Computed values

| Compound | Space group | Case | Method | Remark | Result | measured |
|---|---|---|---|---|---|---|
| BaMg₂Ga₂N₄ | P4/m | - | HSE06 | - | calculated smallest direct gap 2.88 eV; calculated E_g (with SOC) 2.86 eV; density 5.29 g cm⁻³; decomposition energy ΔE_d (compound minus competing phases) -22 meV atom⁻¹ | - |
| Zr4Co2In5 | P2/m | - | r²SCAN+rVV10 | - | volume per atom 20 A^3/atom | - |
| Nb₅Ge₄ (100) surface | Pnma | - | PBEsol | - | surface energy 1.8 J/m² | - |
| BaSn₃S₄ | Pm | - | AMSET without the carriers' screening of phonons (r²SCAN's bands fitted to HSE06's, with spin-orbit coupling) | - | Fröhlich scattering fraction for holes in the impurity-free crystal at 900 K 95 %; p-type power factor anisotropy at 900 K (AMSET, best-axis peak over worst-axis value at the same doping) 10.6; doping-optimised p-type AMSET power factor along the most favourable axis at 900 K 8.7 μW/(cm K²); AMSET electrical conductivity at 900 K for a hole concentration of 10¹⁹ cm⁻³ 18 S/cm; AMSET carrier mobility at a p-type doping level of 10¹⁹ cm⁻³ and T = 900 K 11 cm²/(V s) | - |
| Hf₂Ta₂Rh | I4/mmm | - | r²SCAN, from the optical spectrum | - | Drude plasma frequency 4.80 eV | - |
| Al₂Se₂S | Imm2 | - | r²SCAN | - | κ_L along a at 300 K (BTE, r2SCAN) 20.16 W/m·K; lattice thermal conductivity along the b axis at 300 K (BTE, r2SCAN) 10.24 W/m·K; lattice thermal conductivity κ_L in the c direction at 300 K from the phonon BTE with the r2SCAN functional 8.88 W/m·K; phonon MFP at 50% of cumulative κ_L at 300 K from the Boltzmann transport equation with r2SCAN 78.2 nm; isotopically pure average lattice thermal conductivity at 300 K (r2SCAN, BTE) 13.68 W/m·K; four-phonon contribution to the total scattering rate of heat-carrying phonons at 300 K (BTE, r2SCAN) 11.3 % | - |
| MnPt₅ | P4/mmm | - | r²SCAN | - | calculated energy gap 0.0 eV | - |
| HgIn₄As₄Se | R3m | - | r²SCAN+rVV10 | - | K_0 58 GPa | - |
| Gd₂Mo₃O₁₂ (gadolinium molybdate) | C2/c | gap: HSE06, wavelength: 193, period: 100, width: 30, height: 90 | Meep, on r²SCAN+U with the gap of HSE06 | - | ER of the wire-grid polarizer (WGP) at 193 nm 23.4 dB; wire-grid polarizer transmittance at 193 nm 46 % | - |
| beta-nickel monoaluminide (221) surface | - | NM calculation | r²SCAN | - | E_vac − E_F 4.6 eV | NiAl (Pm-3m): work function = 4.8 eV (single crystal, (110) face) |
| hexagonal zinc telluride | P6₃mc | - | phonons at Γ and the response to a field (r²SCAN) | - | ε_s (AMSET input) 10.2; effective energy of the polar optical phonons 25 meV | - |
| Ag2ZnSiS4 | Pc | - | r²SCAN+rVV10 | - | total magnetic moment per atom 0.0 μB/atom | - |
| chalcopyrite copper aluminium disulphide | I-42d | - | r²SCAN, Reuss's bound at 300 K | - | bulk modulus in the Reuss approximation at T = 300 K from the r2SCAN meta-GGA 84.6 GPa | bulk modulus = 99 GPa (300 K, X-ray diffraction under pressure) |
| Ruddlesden-Popper barium orthoplumbate | I4/mmm | - | strained cells' levels (r²SCAN, without spin-orbit coupling) | - | deformation potential constant E_1 for electrons 3.2 eV | - |
| Sc₂Ti₂N₃ | I4/mmm | double counting: following, bands: r2scan, kelvin: 600, wavelength: 633 | r²SCAN+DMFT at 600 K with no U on the anions, paramagnetic, from the conductivity under 0.5 eV | - | DMFT plasma frequency from the optical conductivity below 0.5 eV 3.81 eV | - |
| orthorhombic InS | Pnnm | - | an independent-particle absorption spectrum (r²SCAN+rVV10, shifted to HSE06's gap) | - | calculated optical absorption edge minus bandgap 0.62 eV; birefringence Δn at 589 nm 0.609; index of refraction n for 589 nm light 3.22 | - |
| TaNb₂B₂ | P4/mbm | - | r²SCAN | - | density 10.18 g cm⁻³; decomposition energy ΔE_d (compound minus competing phases) -5 meV atom⁻¹; cohesive energy (E_coh) 7.34 eV atom⁻¹; total density of states (TDOS) at E_F 0.26 per eV per atom | - |
| BaNb4O10 | P1 | temperature: 300 | Boltzmann equation in PET-MAD, on a structure that the potential relaxed and DFT didn't | without scattering by electrons | mean lattice thermal conductivity κ_L at 300 K (BTE, machine learning potential) 4.74 W/m·K; lattice thermal conductivity (LTC) along the highest-LTC direction, MLFF-based BTE, 300 K 9.00 W/m·K; Boltzmann-transport lattice thermal conductivity κ_l along the poorest-conducting direction at 300 K from a machine-learned force field 2.09 W/m·K; κ_L,max/κ_L,min at 300 K (MLIP, BTE) 4.31; κ_L,avg (300 K, isotopically pure, BTE, MLIP) 4.75 W/m·K; κ_lat (a axis, 300 K, MLIP-BTE) 5.90 W/m·K | - |
| Cu₂ZrSe₃ | C2/m | - | HSE06 | - | total magnetic moment per atom 0.0 μB/atom | - |
| PbAu₃O₆ | C2/m | - | HSE06 | - | calculated smallest direct gap 1.03 eV | - |
| W₅N₆ | P6₃/mcm | temperature: 300, grain: 20 | r²SCAN | - | four-phonon contribution to the total scattering rate of heat-carrying phonons at 300 K (BTE, r2SCAN) 4.7 %; phonon MFP at 50% of cumulative κ_L at 300 K from the Boltzmann transport equation with r2SCAN 23.0 nm | - |
| Pt₅AgP | P4/mmm | - | r²SCAN | - | density 16.95 g cm⁻³; decomposition energy ΔE_d (compound minus competing phases) 26 meV atom⁻¹; total density of states (TDOS) at E_F 0.73 per eV per atom | - |
| Ti₅Ge₂C₃ | R-3m | - | r²SCAN | - | K_0 179 GPa | - |
| BaCu₂GeS₄ (10-10) surface | P3₁21 | - | r²SCAN | - | surface energy 0.6 J/m² | - |